First-principles data

- Ni2Al [Cmc21]: HSE06 hybrid DFT calculated bandgap 0.00 eV
- tetragonal BaSr3Cl4Br4 [I4mm]: HSE06 hybrid DFT calculated bandgap 5.42 eV
- tetragonal MgZrN2 [I41/amd]: DD-r2SCANH calculated bandgap 1.77 eV
- monoclinic FrInS2 [C2/c]: HSE06 hybrid DFT calculated bandgap 3.31 eV
- rhombohedral Ca2HgO3 [R-3m]: HSE06 hybrid DFT (remark: doubtful: two programs disagree under PBEsol) calculated bandgap 3.56 eV
- tetragonal LaPtBi2 [P4/nmm]: HSE06 hybrid DFT calculated bandgap 0.00 eV
- trigonal Se [P3121], -3% biaxial strain in the (10-10) plane, other dimensions held: HSE06+D3(BJ) calculated bandgap 1.53 eV [measured: unstrained Se (P3121): band gap = 1.86 eV]
- baddeleyite-type LuOF: r2SCAN50+SOC calculated bandgap 9.70 eV
- RuAsP [Pmn21], +3% biaxial strain in the (001) plane: BEEF-vdW calculated bandgap 0.35 eV [measured: unstrained RuAsP (phase not stated): band gap = 0.8 eV]
- NaRb2TlBr6 [R-3], on the lattice of NaRb2TlCl6: r2SCAN meta-GGA calculated bandgap 1.94 eV
- monoclinic MgZnSn2Se3Te [Cm]: GW (G₀W₀@r2SCAN) calculated bandgap 1.03 eV
- cubic FeCo2Ga [Fm-3m]: WC calculated bandgap 0.00 eV [measured: band gap = 0 eV (metallic, no gap)]